Simulation summary

trigonal HfSeS [P-3m1, trigonal], +3% isotropic strain within the (0001) plane by LDA -> average electron effective mass 0.53 m0
tetragonal Mg5Se4Te [I-4m2, tetragonal] by PET-OMAD-S (machine-learned potential) -> Voigt–Reuss–Hill shear modulus 12.74 GPa, VRH-averaged elastic modulus E 34.81 GPa, single-crystal elastic constant C11 64.74 GPa, single-crystal elastic constant C12 28.86 GPa, single-crystal elastic constant C13 37.95 GPa, single-crystal elastic constant C33 51.30 GPa
Zr2I3Br3 [Pm], at 0.5 GPa by PBE+D3(BJ) -> first-shell I bond distance (max.) 2.896 angstrom, volume change -3.863 %
orthorhombic Sr2ScCrO5 (strontium scandium chromium oxide) [Ima2, orthorhombic] by r²SCAN -> net spin moment 0.33 μ_B/atom
monoclinic SnWO5 (tin tungsten oxide) [Pm, monoclinic] by HSE06@PBE -> theoretical VBM–CBM gap 2.11 eV
rhombohedral MgGeN2 [R-3m, rhombohedral] by PET-MAD-S 1.6 (machine-learned potential) -> lowest zone-center optical phonon frequency (negative if imaginary) 224.2 cm⁻¹
tetragonal WMoO6 (tungsten molybdenum oxide) [P4cc, tetragonal] by r²SCAN -> atomic volume 13.6 Å³ per atom
ZrGe4SiN8 [C2/m] by PET-OMat-S (machine-learned potential) -> atomic volume 10.6 Å³ per atom
cubic Tl3PBr6 [Fm-3m, cubic], at 0.5 GPa by PBE0@PBE -> theoretical lowest direct bandgap 1.597 eV
tetragonal Co-Ag-Cu compound CoAgCu2 [P4/mmm, tetragonal], at 7.5 GPa by LDA -> atomic volume 11.6 Å³ per atom
orthorhombic CdHg4SSe4 [Imm2, orthorhombic] by GGA-PBEsol -> atomic volume 28.3 Å³ per atom
hexagonal Cu-Cd compound Cu2Cd5 [P63/mmc, hexagonal], +1.5% axial strain in the [0001] direction by PBE+D3(BJ) -> atomic volume 18.0 Å³ per atom
trigonal SnSiO4 [P321, trigonal], lattice parameters set to GeSiO4 values by r²SCAN -> theoretical VBM–CBM gap 2.94 eV
trigonal CaMn2As2 (calcium manganese arsenide) [P-3m1, trigonal], +1% isotropic strain within the (0001) plane by GGA-PBE -> largest atomic spin magnetic moment 3.675 μ_B, energy difference ΔE with respect to the unstrained lattice 1.221 meV per atom, mean in-plane stress (negative in compression) 1.101 GPa
monoclinic NbTiO4 (niobium titanium oxide) [P21/c, monoclinic] by SCAN -> net spin moment 0.17 μ_B/atom
orthorhombic WMo3S8 (tungsten molybdenum sulfide) [Pmm2, orthorhombic], +2.4% isotropic strain within the (001) plane by PBE+D3(BJ) -> atomic volume 18.0 Å³ per atom
rhombohedral K2Ni3ZrF12 (potassium nickel zirconium fluoride) [R-3m, rhombohedral] by PBE+U -> formation energy from the elements -2.98 eV atom⁻¹
monoclinic TiSiO4 [P2, monoclinic], +1.6% axial strain in the [010] direction by GGA-PBEsol -> lattice constant a 5.823 angstrom, b 5.416 angstrom, length of lattice vector c 9.214 angstrom, density 2.399 g/cm^3, mean nearest-neighbour distance 1.676 angstrom, shortest O nearest-neighbour distance 1.625 angstrom
trigonal ReSSe [P-3m1, trigonal], -2% isotropic strain within the (0001) plane by PBE+D3(BJ) -> lattice constant a 3.093 angstrom, length of lattice vector c 12.77 angstrom, density 9.333 g/cm^3, mean nearest-neighbour distance 2.436 angstrom, shortest Se nearest-neighbour distance 2.593 angstrom, first-shell Se bond distance (max.) 2.593 angstrom
monoclinic ZrTi5C2N2 [C2, monoclinic] by r²SCAN -> atomic volume 12.2 Å³ per atom
tetragonal CaTiO3, -2% isotropic strain within the (001) plane by GGA-PBE -> atomic volume 11.1 Å³ per atom; vs experiment: unstrained CaTiO3 (I4/mcm): volume 11.76 Å³/atom (298 K, diffraction)
rhombohedral FePdSi4 (iron palladium silicide) [R-3m, rhombohedral], -2.25% isotropic strain within the (0001) plane by r²SCAN -> lattice constant a 3.665 angstrom, length of lattice vector c 21.28 angstrom, density 5.524 g/cm^3, mean nearest-neighbour distance 2.293 angstrom, shortest Si nearest-neighbour distance 2.233 angstrom, first-shell Si bond distance (max.) 2.726 angstrom
TlI, sheet, +1% biaxial strain in its plane by GGA-PBEsol -> average electron effective mass 0.24 m0
InS [P63/mmc] by LDA -> atomic volume 24.9 Å³ per atom; vs experiment: InS (Pnnm): volume 23.29 Å³/atom (diffraction)